{"compound": "Ga2Al2SbAs3", "space_group": "Amm2, #38", "method": "PET-OMat-S (machine-learned potential)", "cell volume per atom [Å^3/atom]": 25.3}
{"compound": "ZnIn6GeN8", "space_group": "P3m1", "method": "HSE06", "calculated smallest valence-to-conduction band gap at the same k-point [eV]": 0.582}
{"compound": "Sn2OF2", "space_group": "C2/m, #12", "system": "-0.5% biaxial strain parallel to (001)", "expt.": "unstrained Sn2OF2 (C2/m): volume = 18.87 Å³/atom (diffraction)", "method": "rev-vdW-DF2", "cell volume per atom [Å^3/atom]": 18.6}
{"compound": "Nb2CS MAX phase", "space_group": "P6_3/mmc, #194", "method": "PET-OMAD-S (machine-learned potential)", "formation energy from the elements [eV per atom]": -0.93}